Simulation summary

With LDA, we obtain for BiMg2VO6 (Pnma, no. 62) a V/N of 13 Å^3/atom. Calculations on zircon-type ScPO4 (I41/amd) with r²SCAN+D4 yield a calculated Eg^dir of 5.48 eV. Calculations on CdCl2 (R-3m, no. 166) with B3LYP (remark: it relaxed far from the starting structure) yield a cell parameter a of 3.953 Å and a cell parameter along the c axis of 26.648 Å. In experiments on it, a = 3.854 Å (CdCl2 type). Calculations on ZrS3 (P21/m, no. 11) with MS2 yield a V/N of 22 Å^3/atom. With vdW-DF2, we obtain for ZrB12 (Fm-3m, no. 225) a formation energy per atom of -0.2 eV atom⁻¹. Calculations on defect chalcopyrite CdGa2S4 with HSEsol yield a calculated Eg of 3.3 eV. When CdGa2S4 (I-4) is measured, the band gap is 3.44 eV (defect chalcopyrite, 298 K). Calculations on CaNb2O6 (Pbcn, no. 60) with rVV10 yield a V/N of 13 Å^3/atom. Measurements on CaNb2O6 (Pbcn) find a volume of 12.41 Å³/atom (diffraction). With vdW-DF-cx, we obtain for Ni2Mo3O8 (P63mc, no. 186) a formation energy per atom of -1.6 eV atom⁻¹. Calculations on 1T-VSe2 with MS2 yield a V/N of 22 Å^3/atom. With r²SCAN, we obtain for scheelite-type LiGdF4 a formation energy per atom of -4.0 eV atom⁻¹. Calculations on VMoO5 (P4/n, no. 85) (using the Hubbard-U-corrected r2SCAN-rVV10 structure) with G0W0@HSE06 yield a calculated Eg of 3.6 eV. Measurements on it find an optical gap of 0.9 eV (direct allowed plot, lower of two edges, photoacoustic spectroscopy). With RPBE, we obtain for YAg2 (I4/mmm, no. 139) a V/N of 23 Å^3/atom.